Simulation summary

## cubic perovskite lead zirconate
LDA results
calculated energy band gap: 2.22 eV

## tetragonal zirconium diselenide (ZrSe2) (space group P42/nmc)
GGA-PBE results
calculated energy band gap: 0.46 eV
experiment: ZrSe2 (C6 (CdI2 type), P-3m1): optical gap 1.2 eV (298 K)

## Rh2O3(III)-type indium oxide
GGA-PBE results
calculated energy band gap: 0.86 eV
experiment: In2O3 (cubic, Ia-3): band gap 2.8 eV (direct)

## tetragonal Li2TaNbO6 (space group P4/mmm)
GGA-PBEsol results
calculated energy band gap: 1.62 eV

## rhombohedral AgYS2 (space group R-3m)
LDA results
calculated energy band gap: 1.76 eV

## rutile magnesium fluoride
LDA results
calculated energy band gap: 6.46 eV
experiment: optical gap 11.8 eV (single crystal)

## Ge2Ga2Te5 (space group P-3m1), -1.2% biaxial strain in the (0001) plane
rev-vdW-DF2 results
calculated energy band gap: 0.00 eV

## 4H-SrMnO3 (space group P63/mmc), +2.4% uniaxial strain along [1-100]
GGA-PBEsol results
remark: not the ground state
calculated energy band gap: 0.25 eV
experiment: SrMnO3 (4H hexagonal perovskite, P63/mmc): band gap 2.5 eV (film, UV-Vis transmission)